{"formula": "ZnHg2Cd2Se5", "sg": "Cm", "case": "under biaxial strain of +0.75% in the (001) plane", "xc": "r²SCAN", "longest Cd bond length in the first coordination shell [angstrom]": 2.670, "lattice strain perpendicular to the (001) planes [%]": -0.924}
{"formula": "IrLiTe2", "sg": "R-3m", "xc": "r²SCAN", "lowest optical-branch frequency at the BZ center (negative for an imaginary mode) [cm^-1]": 62.52}
{"formula": "ordered In0.25Ga0.75As", "sg": "R3m", "xc": "CAM-B3LYP", "calculated lowest direct bandgap [eV]": 2.985, "measured": "In0.25Ga0.75As (alloy, F-43m): band gap 1.18 eV (film, strained on GaAs, optical measurement)"}
{"formula": "beta-Ga2O3", "sg": "C2/m", "case": "-1.6% uniaxial strain along [100]", "xc": "r²SCAN", "unit-cell edge length a [angstrom]": 12.09, "unit-cell parameter b [angstrom]": 3.062, "unit-cell parameter c [angstrom]": 5.858, "mass density [g/cm³]": 5.915, "average nearest-neighbor distance [angstrom]": 1.864, "min. Ga–1NN distance [angstrom]": 1.840, "measured": "Ga2O3 (C2/m): a = 4.982, c = 13.433 Å (298 K, on the paper's own axes); unstrained Ga2O3 (beta, C2/m): density 5.88 g/cm³"}
{"formula": "CsBrF6", "sg": "R-3m", "xc": "mBEEF", "calculated lowest direct bandgap [eV]": 4.259}
{"formula": "NaCs3Fr2H6", "sg": "Cm", "xc": "PET-MAD-S 1.6+D3(BJ) (machine-learned potential)", "mean atomic volume [Å^3/atom]": 28.7}
{"formula": "CaHe2TiF6", "sg": "Fm-3m", "xc": "PET-MAD-S 1.6 (machine-learned potential)", "bulk modulus K [GPa]": 56}
{"formula": "CsAg2Br3", "sg": "Immm", "xc": "GGA-PBEsol", "harmonic average of the effective mass of holes over crystal directions [m₀]": 0.717, "GH [GPa]": 7.64, "aggregate Young's modulus Y (VRH) [GPa]": 20.86, "Poisson's ratio (Hill)": 0.366, "longitudinal acoustic velocity (polycrystalline average) [km/s]": 2.613}
{"formula": "Ta3ZrC4", "sg": "P-6m2", "xc": "HSE", "DOS within ~0.2 eV of EF [states/eV per atom]": 0.297}
{"formula": "Hg2Zn3Se5", "sg": "R3m", "xc": "r²SCAN", "mean atomic volume [Å^3/atom]": 25.3}
{"formula": "Zn2CaSr2P4", "sg": "C2/m", "xc": "GAM", "Γ-point frequency of the computational cell's topmost phonon branch [cm^-1]": 457.9}
{"formula": "Sc2O3", "sg": "P-421c", "xc": "r²SCAN", "relative permittivity εr (electronic contribution, averaged over directions)": 3.733, "static refractive index n(0) averaged over directions": 1.932, "birefringence (ne − no)": -0.001, "measured": "Sc2O3 (Ia-3): electronic permittivity 4 (square of refractive index), refractive index 1.9943 (single crystal, at 589.3 nm, small-prism refractometry)"}